HISS gives CoMn3 [P4/nmm] (remark: doubtful) a maximum local spin moment of 3.786 μB.
RPA@r2SCAN predicts that monoclinic SrMgO₄ [No. 5] has a formation energy from the elements of -1.91 eV/atom.
DFT-PBEsol gives hexagonal KTiCl₃ [No. 194] an atomic volume of 23.4 Å³/atom.
PBEsol+SOC gives trigonal HgMn₃Se₃Te [No. 156] (remark: not the ground state) a net magnetization of 1.87 μB per atom.
DFT-PBEsol predicts that orthorhombic V₅AgC₂ [No. 71] has a theoretical band gap of 0.00 eV.
DD-r2SCANH predicts that CuNCO [Cm] has a theoretical minimum direct band gap of 5.350 eV.
SCAN predicts that orthorhombic CuAl [No. 63] has an electronic density of states near the Fermi level (within about 0.2 eV) of 0.246 states/eV per atom and an avg. Fermi velocity v_F of 10.80 10⁵ m/s.
r2SCAN+SOC gives HfZr3Mo2Si4 [Amm2] (+2% biaxial strain in the (001) plane) a theoretical band gap of 0.00 eV.
DFT (LDA) gives trigonal Cd₂HgSe₃ [No. 156] an atomic volume of 27.4 Å³/atom.
rVV10 predicts that orthorhombic C₄H₁₀N₂O₄ [No. 19] (at 4 GPa) has an atomic volume of 7.1 Å³/atom. As measured, C4H10N2O4 (P212121) at ambient pressure has a volume of 8.11 Å³/atom (diffraction).
DFT-r2SCAN gives cubic Re₃Ir [No. 221] (+1% biaxial strain in the (001) plane) an electronic density of states near the Fermi level (within about 0.2 eV) of 0.720 states/eV per atom, an avg. Fermi velocity v_F of 5.659 10⁵ m/s, an energy relative to the unstrained structure of 4.674 meV atom⁻¹ and a mean in-plane stress (negative in compression) of 5.284 GPa.
LDA (VWN)+SOC gives LiAu2Al [Fm-3m] an electronic density of states near the Fermi level (within about 0.2 eV) of 0.256 states/eV per atom and an avg. Fermi velocity v_F of 12.22 10⁵ m/s.
DFT (LDA) gives Fe2Co3In [C2/m] a net magnetization of 1.56 μB per atom.
DFT-r2SCAN gives hexagonal LiAgC₂ [No. 187] (-3% biaxial strain in the (0001) plane) an average electron effective mass of 0.30 m_0.
r2SCAN+D3(BJ) gives monoclinic C₇H₄I₂Se [No. 11] (remark: doubtful) a directional harmonic mean hole mass ⟨1/m_h*⟩⁻¹ of 1.456 m_0.
MACE-MPA-0 (machine-learned potential) gives tetragonal Cr₁₃CoIr₂ [No. 123] an atomic volume of 12.1 Å³/atom.
DFT (LDA) predicts that tetragonal CuMo₈ [No. 139] has an electronic density of states near the Fermi level (within about 0.2 eV) of 0.795 states/eV per atom.
DFT-r2SCAN predicts that orthorhombic AlGaS₂Se [No. 36] (remark: doubtful: it includes the strain energy of another functional's geometry) has a formation energy from the elements of -0.97 eV/atom.
DFT-HSE06 gives MgLa3Ru [Pm-3m] (+1% biaxial strain in the (001) plane, other dimensions held) an electronic density of states near the Fermi level (within about 0.2 eV) of 0.595 states/eV per atom.
PET-OMat-S (machine-learned potential) gives trigonal Co₂NiSi₂ [No. 156] an atomic volume of 12.7 Å³/atom.
AM05 predicts that trigonal MgPd₃Cu₂ [No. 164] (+4.5% biaxial strain in the (10-10) plane) has a reflectivity R(λ = 589 nm) of 59.07 %, an index of refraction n for 589 nm light of 2.320, an optical extinction coefficient at a wavelength of 589 nm of 3.413, an index of refraction n for 193 nm light of 1.138 and an optical extinction coefficient at a wavelength of 193 nm of 1.316.
PET-OMAD-S (machine-learned potential) gives monoclinic ordered Zr₀.₈₇₅Ti₀.₁₂₅Si [No. 8] a wavenumber of the lowest-lying optical phonon at the Brillouin zone centre (negative if imaginary) of 130.3 cm^-1.
DFT-r2SCAN predicts that monoclinic Lu₂ScAlO₆ [No. 12] (+3% uniaxial strain along [010]) has an atomic volume of 11.2 Å³/atom.
DFT-r2SCAN gives tetragonal scheelite BiVO₄ [No. 88] (-0.8% biaxial strain in the (001) plane) an average electron effective mass of 1.10 m_0.
DFT (LDA) predicts that cubic Xe [No. 229] (remark: doubtful) has a directional harmonic mean hole mass ⟨1/m_h*⟩⁻¹ of 1.038 m_0.
DFT-PBEsol gives orthorhombic IrCo₅Pt₂ [No. 38] a formation energy from the elements of -0.03 eV/atom.
MACE-MPA-0 (machine-learned potential) predicts that MgLu2SiO6 [R-3] has a formation energy from the elements of -3.30 eV/atom.
HSE06+D3 predicts that rhombohedral Bi₂Sb₂STe₅ [No. 160] (+2% uniaxial strain along [11-20], other dimensions held) has a theoretical minimum direct band gap of 0.747 eV, an energy relative to the unstrained structure of 2.534 meV atom⁻¹ and a σ_uniaxial (tensile > 0) of 1.403 GPa.
OFR2 gives hexagonal CaNi₃Si₂ [No. 191] (+2% biaxial strain in the (10-10) plane) a theoretical band gap of 0.00 eV.
HLE16 predicts that orthorhombic CS₂ [No. 64] (-0.8% biaxial strain in the (001) plane) has an optical transition energy (median) of 4.299 eV.
rev-vdW-DF2 predicts that rhombohedral TiS₂ [No. 166] (at 2 GPa) has an electronic density of states near the Fermi level (within about 0.2 eV) of 0.205 states/eV per atom and an avg. Fermi velocity v_F of 3.380 10⁵ m/s.
DFT (LDA) gives ZrMnPd6 [P4/mmm] an incompressibility of 206 GPa.